Simulation summary

ordered Bi2Se0.5Te2.5 [Pm, #6] by PBE+D3(BJ) => mean atomic volume 32.6 Å³ per atom
InGaAlN3 [P2_1, #4] by LDA => shortest nearest-neighbor distance 1.878 Å
wurtzite tin carbide, (11-20) surface plane, 5.3 Å film, hydrogen-capped by PBEsol => computed minimum direct band gap 3.137 eV
MgZn2O3 [Cmc2_1, #36], (100) surface plane, 14.6 Å film by rigid-ion Morse (force field) => specific surface energy 1.28 J m⁻²
Ga3AsSb2 [P3m1, #156] by LDA (remark: doubtful) => electronic density of states near the Fermi level (within about 0.4 eV) 0.047 states/eV per atom
HfZrTi2O8 [Cm, #8] by PBE (remark: doubtful: it includes the strain energy of another functional's geometry) => enthalpy of formation -3.20 eV per atom
6R-calcium digermanide [R-3m, #166] by PBEsol (remark: doubtful: the gap is so narrow that the bands may be crossed or inverted) => computed minimum direct band gap 0.425 eV
Mg2InGa3O8 [R-3m, #166], point defect O_i^{×}, 28-atom cell, from the pure elements by LDA (remark: doubtful: it includes the strain energy of another functional's geometry) => defect formation enthalpy ΔH_f 1.25 eV
WSSe, point defect P_S in a sheet, 1 in 12 by PBEsol (remark: doubtful) => ionization potential (IP) 5.68 eV
TaNbC [P3m1], (11-20) surface, 7.8 Å film by r2SCAN => specific surface energy 3.42 J m⁻²
Ca3Au [Pnma] by PBEsol => electronic density of states near the Fermi level (within about 0.4 eV) 0.847 states/eV per atom
SnGe3S6Se2 [R-3m] by LDA (remark: doubtful: differences from other cells or methods may come from unequal k-meshes, smearings or other settings) => Hill shear modulus 30.29 GPa, Young's modulus (Voigt–Reuss–Hill average) 76.06 GPa, elastic constant C11 97.69 GPa, elastic constant C12 33.60 GPa, elastic constant C13 24.69 GPa, elastic constant C33 105.5 GPa
δ-AuSn, (10-10) surface plane, 3.8 Å film by PBE => work function φ 4.30 eV
GaAlN2 [P4/mmm], (110) surface, 10.4 Å film by rSCAN => ionization potential (IP) 4.52 eV
Pt2CuAl6 [P-3m1, #164], point defect Cu_i^{×}, 36-atom cell, from the pure elements by PET-OMAD-S (machine-learned potential) => defect formation enthalpy ΔH_f -0.40 eV
chalcopyrite silver gallium diselenide by PBEsol => mean atomic volume 24.3 Å³ per atom [experiment: volume 24.26 Å³/atom (diffraction)]